Simulation summary

Crystal, Space group, Functional, Result, lab value
La2AgPb, Fm-3m, r2SCAN, cell length a 7.848 Å; ρ 8.147 g/cm^3; mean nearest-neighbour distance 3.398 Å; Ag–neighbour distance averaged over the 8 closest atoms 3.398 Å, -
Mo2CoNi, I4/mmm, PBEsol, cell length a 3.696 Å; cell parameter along the c axis 7.394 Å; ρ 10.18 g/cm^3; mean nearest-neighbour distance 2.613 Å; Mo–neighbour distance averaged over the 12 closest atoms 2.614 Å, -
La2Lu2Ge2O, I4/mmm, r2SCAN, cell length a 4.486 Å; cell parameter along the c axis 16.26 Å; ρ 8.011 g/cm^3; mean nearest-neighbour distance 2.641 Å; Ge–neighbour distance averaged over the 9 closest atoms 3.162 Å, -
D03 Fe3Ga, -, PBEsol, cell length a 5.667 Å; ρ 8.661 g/cm^3; mean nearest-neighbour distance 2.454 Å; Ga–neighbour distance averaged over the 8 closest atoms 2.454 Å, a = 5.812 Å
monoclinic Cu2SiS3, -, PBEsol, cell length a 6.283 Å; unit-cell edge length b 11.04 Å; cell parameter along the c axis 6.281 Å; ρ 4.042 g/cm^3; mean nearest-neighbour distance 2.179 Å; lattice parameter β (conventional cell) 108.6 °, "a = 5.29, c = 10.156 Å (low-temperature form, 298 K, on the paper's own axes), density 3.63 g/cm³ (low-temperature)"
AsTeS2, P1, PBEsol, cell length a 4.665 Å; unit-cell edge length b 5.922 Å; cell parameter along the c axis 8.539 Å; ρ 3.970 g/cm^3; mean nearest-neighbour distance 2.315 Å; As–neighbour distance averaged over the 3 closest atoms 2.292 Å, -
TiRh2Si, I4/mmm, PBEsol, cell length a 3.912 Å; cell parameter along the c axis 7.015 Å; ρ 8.715 g/cm^3; mean nearest-neighbour distance 2.627 Å; Rh–neighbour distance averaged over the 12 closest atoms 2.674 Å, -
ZrCuSiP, P4/nmm, r2SCAN, cell length a 3.578 Å; cell parameter along the c axis 9.510 Å; ρ 5.833 g/cm^3; mean nearest-neighbour distance 2.513 Å; Si–neighbour distance averaged over the 8 closest atoms 2.672 Å, "a = 3.567, c = 9.446 Å"